{"compound": "dipalladium silicide", "space_group": "P-62m", "system": "ε_biax = -3% in the (11-20) plane, all other strains zero", "method": "DFT-r2SCAN", "DOS within ~0.2 eV of EF [states/eV per atom]": 0.184, "strain energy [meV per atom]": 35.20, "half-trace of the in-plane stress tensor (compression negative) [GPa]": -14.54}
{"compound": "Pd3Co", "space_group": "I4/mmm", "method": "DFT-r2SCAN", "DOS within ~0.2 eV of EF [states/eV per atom]": 0.855, "average electron speed at the Fermi level [10⁵ m/s]": 3.401, "near-EF spin polarization [%]": -55.44, "maximum site-projected spin moment [μ_B]": 2.343, "orbital magnetic moment μL of the most magnetic species [μ_B]": 0.094, "measured": "Pd3Co (alloy, Fm-3m): ordered moment = 2 μB (for Co, neutron diffuse scattering)"}
{"compound": "ScLaMg6", "space_group": "P4/mmm", "method": "WC", "DOS within ~0.2 eV of EF [states/eV per atom]": 0.562}
{"compound": "Sc4ZnC2Pb", "space_group": "P-6m2", "method": "DFT (LDA)", "DOS within ~0.2 eV of EF [states/eV per atom]": 0.767}
{"compound": "SnHfS2Te2", "space_group": "P-3m1", "system": "ε_biax = +2% in the (0001) plane, all other strains zero", "method": "DFT (LDA)", "DOS within ~0.2 eV of EF [states/eV per atom]": 0.188}
{"compound": "In4BNP4", "space_group": "R3m", "system": "on the lattice of Ga4BNP4", "method": "DFT-PBEsol", "DOS within ~0.2 eV of EF [states/eV per atom]": 0.083}
{"compound": "CuNpPO", "space_group": "P4/nmm", "system": "+2.4% uniaxial deformation along [001]", "method": "PBEsol+SOC", "DOS within ~0.2 eV of EF [states/eV per atom]": 1.262, "maximum site-projected spin moment [μ_B]": 2.796, "maximum absolute local orbital moment [μ_B]": 2.344}
{"compound": "Hf3Ge2", "space_group": "P4/mbm", "system": "+4.5% shear, axes [001] and [110]", "method": "DFT-HSE06", "DOS within ~0.2 eV of EF [states/eV per atom]": 0.483, "strain energy [meV per atom]": 13.47, "shear stress [GPa]": 5.077}
{"compound": "Ti6ZnSn", "space_group": "P4/mmm", "method": "SOGGA", "DOS within ~0.2 eV of EF [states/eV per atom]": 1.071}
{"compound": "AlCoRuZr", "space_group": "F-43m", "method": "DFT (LDA)", "DOS within ~0.2 eV of EF [states/eV per atom]": 0.165, "average electron speed at the Fermi level [10⁵ m/s]": 3.593}
{"compound": "Ag2NiCo", "space_group": "P-6m2", "method": "TM", "DOS within ~0.2 eV of EF [states/eV per atom]": 0.766, "near-EF spin polarization [%]": -50.75, "maximum site-projected spin moment [μ_B]": 1.885}
{"compound": "Bi8AuAg", "space_group": "C222", "system": "with the lattice vectors of AgAuSn8", "method": "DFT-r2SCAN", "remark": "doubtful", "DOS within ~0.2 eV of EF [states/eV per atom]": 0.428}
{"compound": "ordered Ge0.5Si3.5C", "space_group": "Imm2", "system": "+1.5% shear, axes [010] and [001]", "method": "r2SCAN-L", "DOS within ~0.2 eV of EF [states/eV per atom]": 0.053}
{"compound": "Cu3CaSi2", "space_group": "P6/mmm", "method": "r2SCAN+rVV10", "DOS within ~0.2 eV of EF [states/eV per atom]": 0.342}
{"compound": "HfV2SSe5", "space_group": "P3m1", "method": "r2SCAN+D3(BJ)", "DOS within ~0.2 eV of EF [states/eV per atom]": 0.435, "near-EF spin polarization [%]": 78.66, "maximum site-projected spin moment [μ_B]": 1.414}
{"compound": "barium rhodate", "space_group": "P63/mmc", "method": "DFT (LDA)", "DOS within ~0.2 eV of EF [states/eV per atom]": 0.557}